First-principles data

compound; symmetry; case; measured; theory; volume per atom [Å³/atom]
GeSi3; R3m; +0.75% biaxial strain in the (0001) plane; -; LDA; 20.3
magnesium bismuth oxide (Mg2Bi2O7); C2/m, no. 12; -; -; PBEsol; 14.8
FeNiBP; Pm, no. 6; under 6 GPa pressure; -; PBEsol; 9.2
2H-CuAlO2; P63/mmc; -3.6% biaxial strain in the (0001) plane; unstrained CuAlO2 (P63/mmc): volume = 9.99 Å³/atom (diffraction); PET-OMat-S (machine-learned potential); 9.6
VSeTe; P3m1; -; -; PBE+D3(BJ); 21.4
Y3ScCu4; Im-3m; -0.5% biaxial strain in the (111) plane; -; PBE; 20.0
zirconium tin oxide (ZrSnO4); C2, no. 5; -; -; PBE; 26.5
ordered Ga1.5Al0.5NP; P3m1, no. 156; -; -; TPSS; 15.6
In6P3As2Sb; P-4m2, no. 115; -1.2% [110] uniaxial strain; -; PBEsol; 27.7
copper tantalum oxide (CuTaO3); Cmcm, no. 63; -; -; PBE; 16.4
half-Heusler TiNiSn; F-43m; -; volume = 17.44 Å³/atom (diffraction); SevenNet-0+D3(BJ) (machine-learned potential); 16.9
ordered Si0.5Ge0.5; R-3m, no. 166; -; -; PET-OMAD-S (machine-learned potential); 21.2
TiSi3C4; P3m1, no. 156; -; -; GFN1-xTB (tight binding); 11.3
niobium titanium tungsten oxide (Nb2TiWO8); Cm, no. 8; +1.5% [001] uniaxial strain; -; SevenNet-0 (machine-learned potential); 14.1
Li2PtPdZn4; R-3m; -; -; MACE-MPA-0 (machine-learned potential); 14.2
K2TaNbO6; Pm; -; -; PBEsol; 12.7